Simulation summary

formula; symmetry; system; functional; calculated band gap [eV]; experiment
monoclinic C₂SiTi; Cm; under 4 GPa; HSEsol; 1.64; -
orthorhombic barium hydride; -; -; optB88-vdW; 2.99; -
tetragonal SeTeZn₂; P4̄m2; (100)-plane biaxial strain: +1%; r²SCAN; 1.40; unstrained ZnSe0.5Te0.5 (alloy, F-43m): band gap 2.12 eV
orthorhombic Pb₄SSe₃; Pmm2; -; HSE06@PBE; 0.62; -
antifluorite magnesium stannide; Fm3̄m; -; GW (G0W0 from PBE); 0.24; band gap 0.21 eV (antifluorite, 298 K)
rhombohedral MoS₈W₃; R3m; -; GFN1-xTB (tight binding); 1.63; Mo0.25W0.75S2 (R3m): optical gap 1.9 eV (nanostructure, 1 layer, 295 K, reflectance contrast)
Fe4Co3Pt; Cmmm; -2% uniaxial strain along [010]; GGA-PBEsol; 0.00; -
Cs6OBr4; R-3c; -; HSE06+D3(BJ); 2.85; -